1. orthorhombic VCu3 (space group Pmmn): PBEsol bulk modulus K 183 GPa
2. tetragonal TaMnPd6 (space group P4/mmm): r2SCAN-L calculated band gap 0.00 eV
3. triclinic C8H12P4 (space group P-1), at a pressure of 3 GPa: rVV10 unit-cell parameter a 5.261 Å, lattice parameter b 6.208 Å, lattice parameter c 7.815 Å, density 1.566 g/cc, mean NN distance 1.261 Å, smallest first-neighbour distance of carbon 1.093 Å
4. tetragonal Co2Pt4AuCu (space group P4mm), +3% (110) biaxial strain: PBEsol net magnetic moment μ 0.62 Bohr magnetons per atom
5. LuZnSn (space group P63/mmc): r²SCAN electronic density of states near the Fermi level (within about 0.2 eV) 0.398 states/eV per atom
6. trigonal BeCdSeTe (space group P3m1): PBEsol density 5.451 g/cc, mean NN distance 2.380 Å, unit-cell parameter a 4.106 Å, lattice parameter c 6.845 Å, average nearest-neighbor distance at the 4-coordinate Be site 2.423 Å
7. CsRbNa2SeS (space group Pm): HSE06 relative energy vs. Imm2 ordering -0.651 meV per atom
8. tetragonal InGa2Al2P5 (space group I-4m2): PET-OMat-S (machine-learned potential) arithmetic mean of the Voigt and Reuss shear moduli 43.65 GPa, Hill-averaged Young's modulus 109.6 GPa, elastic tensor component C11 140.5 GPa, elastic tensor component C12 28.70 GPa, elastic tensor component C13 54.53 GPa, elastic tensor component C33 115.2 GPa
9. SnHfO4 (space group Cc): LDA+U (remark: doubtful: it relaxed to a cell whose proportions differ from the given one's by over 8%) calculated minimum vertical band gap 3.692 eV
10. rhombohedral Cs3InF4 (space group R3m): HSE06 enthalpy of formation -2.50 eV/atom
11. rhombohedral Sr8AgN4 (space group R-3m): optPBE-vdW (remark: doubtful: it includes the strain energy of another functional's geometry) enthalpy of formation -0.64 eV/atom
12. Ba2Zn2AsSbF2 (space group P4mm): PET-MAD-S 1.6 (machine-learned potential) enthalpy of formation -2.09 eV/atom
13. trigonal Rb2SnPbAsBi (space group P3m1), P3m1 chemical order, 0% hetero-pairs: r²SCAN average volume per atom 38.4 Å³ per atom
14. tetragonal TiSiC2 (space group P-4m2): LDA calculated minimum vertical band gap 0.294 eV
15. orthorhombic CsRbZnH4 (space group Cmcm): r2SCAN0 calculated band gap 3.49 eV
16. cubic magnesium telluride (MgTe) (space group Fm-3m), +0.5% uniaxial deformation along [001]: HSE06 calculated band gap 1.01 eV; vs lab value: unstrained MgTe (zincblende, F-43m): band gap 3.4 eV (direct, low temperature)
17. In6GaP6Sb (space group R3m): PBEsol average volume per atom 25.8 Å³ per atom
18. MoNiAg2Al6 (space group Amm2), at 3 GPa: PBEsol average volume per atom 14.5 Å³ per atom
19. tetragonal SrAu4Bi4 (space group I4/m): PBEsol average volume per atom 26.5 Å³ per atom
20. CsErCdSe3 (space group Cmcm): PBEsol net magnetic moment μ 0.49 Bohr magnetons per atom
21. tetragonal CaOsCoC2 (space group I-4m2): HSE06 average volume per atom 13.0 Å³ per atom
22. monoclinic K4Co7O16 (space group P21): r2SCAN+rVV10 maximum site-projected spin moment 2.717 μ_B
23. hexagonal titanium dioxide (TiO2) (space group P63/mmc), at a pressure of 4 GPa: LAK average volume per atom 23.8 Å³ per atom; vs lab value: TiO2 (P42/mnm) at ambient pressure: volume 10.40 Å³/atom (diffraction)
24. tetragonal ZrCoZn5 (space group P4/mmm), -0.8% (001) biaxial strain: PBEsol average volume per atom 15.2 Å³ per atom